At the r2SCAN+D3(BJ) level, Sr3Bi2Se6 (space group R-3m) shows a lattice parameter a of 4.297 Å, a lattice constant c of 61.40 Å, a density of 5.859 g/cm3, an average nearest-neighbor distance of 3.009 Å, a shortest Se nearest-neighbour distance of 2.878 Å and a maximum distance from Se to its first-shell neighbors of 3.130 Å. According to DFT-r2SCAN, SrCaZr2O6 (space group P4/mmm) has a heat of formation of -3.5 eV per atom. At the DFT-HSE06 level, zinc-blende InSb ((110)-plane biaxial strain: +1.6%) shows a V/N of 36 Å3/atom. Measurements on unstrained InSb (F-43m) find a volume of 33.85 Å³/atom (diffraction). According to r2SCAN+D4, Xe (space group Im-3m) (P = 0.5 GPa) has an onset energy of strong light absorption (abs. coeff. 10/μm) of 7.671 eV, an optical reflectivity at a wavelength of 589 nm of 4.749 %, an index of refraction at 589 nm of 1.557, a k at 589 nm of 0.000, an index of refraction at 193 nm of 1.809 and a k at 193 nm of 0.000. Experimentally, Xe (solid, Fm-3m) at ambient pressure has a refractive index of 1.485 (at 589 nm, 80 K).